Simulation summary

Formula	Space group	Case	Functional	Remark	Result	experimental value
Pb2FeMoO6	C2/m	-	PBE+U	-	maximum spin magnetic moment on a single atom 4.300 μ_B	-
CoO	P42/mmc	-	HSE06	-	maximum spin magnetic moment on a single atom 0.341 μ_B	CoO (rock salt, Fm-3m): ordered moment 3.8 μB (for Co)
GdLaBr6	-	2D form, on the lattice of GdYBr6	PBE	-	maximum spin magnetic moment on a single atom 6.767 μ_B	-
VSeTe	-	2D form	PBEsol	doubtful: the smearing may have much effect on the result	maximum spin magnetic moment on a single atom 0.761 μ_B	-
Na3AgFeO3	Cc	-	PBE+U	-	maximum spin magnetic moment on a single atom 3.690 μ_B	-
CrPt2Si3	Pmc21	-	PBE	-	maximum spin magnetic moment on a single atom 0.270 μ_B	-
SrCa2CrBi3	Cmce	-	PBE	-	maximum spin magnetic moment on a single atom 3.270 μ_B	-
KNaNiF4	Fmm2	at 2.5 GPa	LDA	-	maximum spin magnetic moment on a single atom 1.510 μ_B	-
pyrophanite (TiMnO3)	-	-	PBEsol	not the ground state	maximum spin magnetic moment on a single atom 4.299 μ_B	ordered moment 4.6 μB (for Mn, neutron diffraction)
Ca2Mg2Fe6O13	Pm	-	r2SCAN	-	maximum spin magnetic moment on a single atom 4.050 μ_B	-
HfVO4	I-4m2	spins alternating (001) planes	PBEsol	-	maximum spin magnetic moment on a single atom 0.796 μ_B; energy difference E − E_FM (reference initialized as FM) 11.08 meV per V atom	-
CuSe2O5	C2/c	-0.75% biaxial strain in the (010) plane	rev-vdW-DF2	not the ground state	maximum spin magnetic moment on a single atom 0.569 μ_B; E(ε) − E(0) 0.392 meV per atom; half-trace of the in-plane stress tensor (compression negative) -0.368 GPa	CuSe2O5 (C2/c): ordered moment 0.52 μB (for Cu, at 6 K, by neutron diffraction, on a single crystal)
Mn2AgO4	Fd-3m	-	PBE+U	-	maximum spin magnetic moment on a single atom 3.910 μ_B	-
FeCuIr4Se8	F-43m	-	HSE06	not the ground state	maximum spin magnetic moment on a single atom 3.701 μ_B	-
Y2CoTiO6	Fm-3m	-	HSE06	doubtful: the run may have ended in a false, metastable or unconverged electronic or spin state	maximum spin magnetic moment on a single atom 0.800 μ_B	-
manganous sulfide (MnS)	P63/mmc	+3.38% shear strain between [1-100] and [0001]	r2SCAN	-	maximum spin magnetic moment on a single atom 4.228 μ_B	unstrained MnS (α, Fm-3m): ordered moment 5 μB (for Mn, 4.2 K)
RbEu2Nb3O10	P4/mmm	-	PBE+U	-	maximum spin magnetic moment on a single atom 6.680 μ_B	-
V3Co2Si	Fd-3m	-	PBE	-	maximum spin magnetic moment on a single atom 0.000 μ_B	-
CaMnF4	I4/mcm	-1.2% biaxial strain in the (001) plane	PBEsol+U	-	maximum spin magnetic moment on a single atom 4.731 μ_B	-
EuSrAsI	R3m	+4.5% shear strain between [1-100] and [0001]	PBEsol	-	maximum spin magnetic moment on a single atom 6.600 μ_B; E(ε) − E(0) 5.286 meV per atom; shear stress 1.184 GPa	-
YFe2Co2Ge2	Pnnm	-	PBE	-	maximum spin magnetic moment on a single atom 2.330 μ_B	-
MnZn2Ta2O8	C2/c	-	r2SCAN	-	maximum spin magnetic moment on a single atom 4.540 μ_B	-
La2FeSiO6	P-1	-	r2SCAN	not the ground state	maximum spin magnetic moment on a single atom 3.361 μ_B	-
NiBr2	R-3m	-	LDA	-	maximum spin magnetic moment on a single atom 1.336 μ_B	ordered moment 2 μB (CdCl2 type, for Ni)